First-principles data

Formula	Space group	Case	Method	Remark	Result	measured
In4NAs3	P3m1	4.5 GPa	r2SCAN	without LO-TO splitting	highest zone-center phonon 525 cm-1	-
Au3In	P63/mmc	-	HSEsol+SOC	-	calculated band gap 0.00 eV	-
CaPbF6	Fm-3m	-	GW (G0W0@r2SCAN)	-	calculated band gap 7.50 eV	-
La2Al3Ge	P-6m2	-	HSE06	-	calculated band gap 0.00 eV	-
4H-SiC	-	+4.5% shear deformation between [0001] and [1-100]	Tersoff (force field)	without LO-TO splitting	highest zone-center phonon 995 cm-1	unstrained SiC (3-layer polytype, F-43m): highest zone-centre phonon 795 cm⁻¹ (Raman)
CoCu3	R-3m	-	PBEsol	-	formation energy 0.08 eV/atom	-
ordered Ni2Si0.5Ge0.5	Imma	-	MACE-MPA-0 (machine-learned potential)	-	formation energy -0.37 eV/atom	-
ZrCuAl	P63/mmc	on the lattice of TiCuAl	vdW-DF3-opt1	-	density of states within about 0.2 eV of the Fermi level 0.684 states/eV per atom	-